Simulation summary

According to MACE-MPA-0 (machine-learned potential), K<sub>2</sub>SrSnCl<sub>6</sub> (space group #123) has a formation energy per atom of -1.89 eV per atom. According to DFT (r2SCAN), rhombohedral BiFeO<sub>3</sub> (remark: without LO-TO splitting) has a highest Γ-point phonon frequency of 630 cm-1. As measured, it has a highest zone-centre phonon of 525 cm⁻¹ (rhombohedral R3c, bulk sample, E mode, Raman spectroscopy). At the DFT (PBE) level, CaTi<sub>4</sub>S<sub>8</sub> (space group #166) (-2% uniaxial strain along [11-20]) shows an average lateral strain of 0.485 %. According to DFT (PBEsol), anatase TiO<sub>2</sub> (space group #141) (+2.4% biaxial strain in the (001) plane, other dimensions held) has an electron effective mass of 0.59 m0. Experimentally, unstrained TiO2 (anatase, I41/amd) has an electron mass of 1 m_e (single crystal). According to DFT (PBE), In3AlP3As (space group Amm2) (on the lattice of In3AlP3Sb) has a mean nearest-neighbour (NN) spacing of 2.680 Å and an average distance from the As site to its 6 nearest neighbors of 2.871 Å. At the PET-OMat-S (machine-learned potential) level, Ga<sub>3</sub>V<sub>2</sub>As<sub>3</sub> (space group #155) shows a volume per atom of 16.9 A^3/atom. According to PET-MAD-S 1.6 (machine-learned potential), Nb<sub>3</sub>Mo<sub>5</sub> (space group #12) has a VRH shear modulus G of 70.54 GPa and an E<sub>Hill</sub> of 183.8 GPa. At the PET-OMAD-S (machine-learned potential) level, Ta<sub>2</sub>Zr<sub>3</sub>MoC<sub>6</sub> (space group #156) shows a softest optical mode frequency at q = 0 (negative if unstable) of 75.30 cm-1. According to SevenNet-l3i5 (machine-learned potential), ordered Ga<sub>0.75</sub>Al<sub>0.25</sub>N (space group #6) (-1% biaxial strain in the (001) plane) has an E(ε) − E(0) of 2.537 meV atom⁻¹ and a mean biaxial stress (tension positive) of -3.583 GPa. At the DFT (PBE) level, CdMnTe2 (space group Cmmm) (+2% biaxial strain in the (100) plane) shows a net magnetic moment μ of 0.00 μB/atom. At the DFT (PBE) level, rock-salt CrN (space group Fm-3m) (remark: not the ground state) shows a volume per atom of 8.9 A^3/atom. In the lab, it shows a volume of 8.92 Å³/atom (diffraction). At the DFT (PBEsol) level, blue gold (AuIn<sub>2</sub>) (+1% biaxial strain in the (001) plane) shows a volume per atom of 23.3 A^3/atom. In experiments on unstrained AuIn2 (Fm-3m), the volume is 22.91 Å³/atom (diffraction). According to DFT (PBE), Al<sub>3</sub>Sb<sub>2</sub>As (space group #119) has a mass density of 3.959 g cm⁻³, a mean nearest-neighbour (NN) spacing of 2.607 Å, a lattice constant a of 4.300 Å, a c lattice constant of 18.12 Å and an average distance from the As site to its 4 nearest neighbors of 2.543 Å. At the GFN1-xTB (tight binding) level, PbGe11 (space group P3m1) shows a volume per atom of 25.6 A^3/atom. At the PET-MAD-S 1.6 (machine-learned potential) level, ordered PdSe<sub>0.5</sub>Te<sub>0.5</sub> (space group #187) (+1% biaxial strain in the (0001) plane) shows a softest optical mode frequency at q = 0 (negative if unstable) of 66.15 cm-1. At the DFT (PBEsol) level, Ba<sub>3</sub>TaTi<sub>2</sub>O<sub>9</sub> (space group #65) shows a maximum first-shell bond length around titanium of 2.044 Å. At the DFT (PBEsol) level, B20 AlPt shows a volume per atom of 14.4 A^3/atom. According to EAM (force field), PdAuAg<sub>2</sub> (space group #25) (-3% biaxial strain in the (001) plane, other dimensions held) has an E(ε) − E(0) of 31.38 meV atom⁻¹ and a mean biaxial stress (tension positive) of -11.13 GPa. At the DFT (PBEsol) level, ordered Cd<sub>0.8</sub>Hg<sub>0.2</sub>S (space group #156) (+1.6% uniaxial strain along [0001], other dimensions held) shows a mean nearest-neighbour (NN) spacing of 2.542 Å, a smallest first-neighbour distance of mercury of 2.554 Å and a maximum first-shell bond length around mercury of 2.562 Å. At the DFT (PBE) level, MnPtTe2 (space group Imm2) (+3.6% biaxial strain in the (001) plane, other dimensions held) shows a N(E) within ~0.2 eV of E<sub>F</sub> of 0.626 states/eV per atom, a spin polarization near the Fermi level of -14.77 % and a maximum local spin moment of 4.077 Bohr magnetons. At the PBE+D3(BJ) level, ordered Sb<sub>2</sub>Se<sub>1.5</sub>Te<sub>1.5</sub> (space group #6) shows a lattice constant a of 11.66 Å, a lattice parameter b of 4.104 Å, a c lattice constant of 12.21 Å, a mass density of 6.290 g cm⁻³, a mean nearest-neighbour (NN) spacing of 2.774 Å and an angle β between the conventional lattice vectors a and c of 90.17 °. According to optB88-vdW, 2H-WSe<sub>2</sub> (space group #194) (+2% uniaxial strain along [1-100]) has a calculated electronic band gap of 0.86 eV. Experimentally, WSe2 (P63/mmc) has a band gap of 1.2 eV (n-type). At the DFT (PBEsol) level, LaYNb<sub>2</sub>O<sub>8</sub> (space group #5) (+4.5% biaxial strain in the (010) plane) shows a m<sub>h</sub>* (harmonic average over directions) of 1.720 m0, an E(ε) − E(0) of 41.36 meV atom⁻¹ and a mean biaxial stress (tension positive) of 10.54 GPa. According to PBE+D3(BJ), SnCl<sub>4</sub> (space group #13) has an electron effective mass of 0.76 m0.